First-principles data

Crystal; Symmetry; System; Method; Remark; Result; experiment
magnesium tantalate (MgTa₂O₆); P4₂/mnm, #136; substitutional lead on the magnesium site (Pb_Mg), 1 in 4; B3LYP; -; "computed widest gap near the Fermi level 2.749 eV; computed gap between filled and empty levels 2.749 eV"; undoped MgTa2O6 (P42/mnm): band gap 4.28 eV (absorption edge in optical transmission)
CoZrGe; Pnma, #62; (0 1 0) facet, 7.8 Å film; optPBE-vdW; doubtful: it includes the strain energy of another functional's geometry; surface energy 2.14 J/m²; -
Y3PtIn3Sn2; -; (10-10) film, about 13 Å thick (on the ordered crystal's own axes), with Pb for the outermost Sn; TM; -; work function 3.44 eV; -
B₅P₂AsSb₂; C2, #5; substitutional bismuth on the antimony site (Bi_Sb), 1 in 8; DFT (r2SCAN); -; "computed widest gap near the Fermi level 1.222 eV; computed gap between filled and empty levels 1.222 eV"; -
AlCu₂; I4₁/amd, #141; (0 0 1) facet, 22.2 Å film; DFT (PBEsol); -; surface energy 1.63 J/m²; -
Pt₆CrSb; P4/mmm, #123; neutral vacant platinum site (Va_Pt) (next to 2 Cr, 8 Pt and 2 Sb), 32-atom cell; DFT (PBEsol); -; "mean outward shift of the defect site's first shell of neighbours -0.059 Å; largest shift of a host atom 0.166 Å"; -
WMoGeSi3; P4mm; Ga substituting for Si (next to 4 Ge, 1 Mo, 1 Si and 4 W), 1 in 12; PET-MAD-S 1.6 (machine-learned potential); -; substitution energy 0.31 eV; -
Pd₅CrP; P4/mmm, #123; neutral vacant palladium site (Va_Pd) (12-fold site), 28-atom cell; MS-PBEl; -; "density of states within about 0.4 eV of the Fermi level 0.625 states/eV per atom; spin polarisation near the Fermi level 63.48 %; net spin moment of the cell 13.81 μB; largest spin moment on one atom 3.416 μB"; -
SrFe2ZrO6; Pmn21; (010) surface, 11.0 Å film; CHGNet 0.3.0 (machine-learned potential); not the ground state; surface energy 0.62 J/m²; -
Ir₂B₃; P6₃/mmc, #194; neutral vacant boron site (Va_B) (6-fold site), 70-atom cell; DFT (PBEsol); -; density of states within about 0.4 eV of the Fermi level 0.242 states/eV per atom; -
MoZr₂Mg; P4/mmm, #123; (1 1 0) facet, 4.8 Å film; hybrid DFT (HSE06); -; work function 3.78 eV; -
Ir₃Sc₂Y; P4/mmm, #123; -; DFT (LDA); doubtful: it includes the strain energy of another functional's geometry; formation energy -0.95 eV per atom; -